PET-OMAD-S (machine-learned potential) gives TiSi2C3 (I-4m2) (+0.5% biaxial strain in the (001) plane) a V/N of 11.3 Å³/atom. DFT (LDA) predicts that Cu2SrSi2 (I4/mmm) has a V/N of 16.4 Å³/atom. In the lab, it shows a volume of 17.64 Å³/atom (diffraction). DFT-PBE predicts that layered LiCoO2 (R-3m) (at 15 GPa) has a V/N of 7.6 Å³/atom. In the lab, LiCoO2 (R-3m) at ambient pressure shows a volume of 8.06 Å³/atom (diffraction). PET-MAD-S 1.6 (machine-learned potential) predicts that VTa3C2 (P3m1) has a V/N of 13.1 Å³/atom. PBE+D3(BJ) gives cubic barium difluoride (Fm-3m) (at 4 GPa) a V/N of 19.0 Å³/atom. As measured, BaF2 (Fm-3m) at ambient pressure has a volume of 19.86 Å³/atom (diffraction). DFT-r2SCAN predicts that CuAu-ordered Ga2PAs (P-4m2) (-2% biaxial strain in the (001) plane) has a strain energy of 7.775 meV/atom and a mean in-plane stress (negative in compression) of -2.939 GPa. DFT-PBEsol gives AlWN2 (P3m1) (remark: without LO-TO splitting) a highest optical phonon frequency at Γ of 765 1/cm. SevenNet-l3i5+D3(BJ) (machine-learned potential) predicts that PtRb2Ge2 (P-3m1) (remark: without LO-TO splitting) has a highest optical phonon frequency at Γ of 387 1/cm. DFT-PBEsol predicts that BeZnS2 (P-4m2) has a Debye temperature (elastic) of 476.6 K. PET-OMat-S (machine-learned potential) gives Mo (molybdenum) (Im-3m) (-1.6% biaxial strain in the (001) plane) a strain energy of 12.56 meV/atom and a mean in-plane stress (negative in compression) of -8.134 GPa. DFT-PBE gives perovskite caesium calcium fluoride a polycrystalline shear modulus in the Voigt-Reuss-Hill approximation of 26.50 GPa, a Young's modulus (Voigt–Reuss–Hill average) of 66.83 GPa, an elastic modulus C11 of 90.74 GPa, an elastic modulus C12 of 24.56 GPa and an elastic modulus C44 of 22.83 GPa. In experiments on it, the shear modulus is 30.6 GPa (Voigt average of measured elastic constants), the C11 is 102 GPa, the C12 is 25.3 GPa and the C44 is 25.5 GPa. EAM (force field) predicts that Au3Mo (Fm-3m) (remark: not the ground state) has a V/N of 17.2 Å³/atom. DFT-PBEsol gives θ-Al2Cu (I4/mcm) (at 6 GPa) a unit-cell parameter a of 5.899 angstrom, a unit cell dimension c of 4.752 angstrom, a calculated density of 4.721 g/cm³, a mean nearest-neighbour (NN) spacing of 2.470 angstrom, a shortest Cu–X distance (X in the first shell) of 2.376 angstrom and a maximum distance from Cu to its first-shell neighbors of 2.518 angstrom. Measurements on Al2Cu (I4/mcm) at ambient pressure find a density of 4.35 g/cm³. Measurements on Al2Cu (θ (tetragonal), I4/mcm) at ambient pressure find a = 6.066, c = 4.874 Å. DFT-PBEsol predicts that Ni2ScSi2 (I4/mmm) has a D(E) averaged from about 0.2 eV below to about 0.2 eV above EF of 0.695 states/eV per atom, a polycrystalline shear modulus in the Voigt-Reuss-Hill approximation of 64.64 GPa, a Young's modulus (Voigt–Reuss–Hill average) of 170.4 GPa, an elastic modulus C11 of 226.1 GPa, an elastic modulus C12 of 85.88 GPa and an elastic modulus C13 of 137.2 GPa. DFT-PBEsol gives Ga2AlAs3 (I-4m2) (+0.75% uniaxial strain along [100]) a hole conductivity effective mass (directional harmonic mean) of 0.120 mₑ, a strain energy of 0.407 meV/atom and a σ_uniaxial (tensile > 0) of 0.797 GPa. PET-MAD-S 1.6+D3(BJ) (machine-learned potential) gives MgHgS2 (P-4m2) (remark: without LO-TO splitting) a highest optical phonon frequency at Γ of 359 1/cm. GW (G0W0@PBEsol) predicts that AlInN2 (P3m1) (-3.6% biaxial strain in the (10-10) plane) has a calculated bandgap energy of 2.04 eV. In the lab, Al0.5In0.5N (alloy, wurtzite, P63mc) shows an optical gap of 2.56 eV (film, sputtered on sapphire, degenerate n-type 10^20-10^21 cm-3, Burstein-Moss shifted). DFT-PBEsol gives ScInN2 (P4/mmm) (1 + 1 superlattice) a calculated bandgap energy of 0.58 eV. PET-OMAD-S (machine-learned potential) gives α-potassium acid fluoride (at 8 GPa) a polycrystalline shear modulus in the Voigt-Reuss-Hill approximation of 13.99 GPa, a Young's modulus (Voigt–Reuss–Hill average) of 39.17 GPa, an elastic modulus C11 of 96.27 GPa, an elastic modulus C12 of 66.90 GPa, an elastic modulus C13 of 48.47 GPa and an elastic modulus C33 of 76.90 GPa. DFT (LDA) gives HfTaC2 (R-3m) a V/N of 11.3 Å³/atom. DFT-PBE predicts that K4I3Cl (Pm-3m) has a formation enthalpy of -1.67 eV per atom. DFT-r2SCAN gives YB6 (Pm-3m) (at 7.5 GPa) a V/N of 9.4 Å³/atom. DFT-PBEsol gives Al2TaTi (P4/mmm) an orientationally averaged ρλ figure of merit of 9.825 10⁻¹⁶ Ω m², a resistivity–mean free path product in the basal plane of 9.687 10⁻¹⁶ Ω m², a product of resistivity and electron mean free path along the c direction of 10.12 10⁻¹⁶ Ω m², a Poisson's ratio (Voigt–Reuss–Hill average) of 0.280, a longitudinal wave velocity of the polycrystalline aggregate of 5.732 km s⁻¹ and a transverse elastic wave velocity in the polycrystal of 3.170 km s⁻¹. DFT-r2SCAN predicts that ZnMgO2 (P-4m2) (-1.6% biaxial strain in the (100) plane) has an effective mass of electrons of 0.30 mₑ.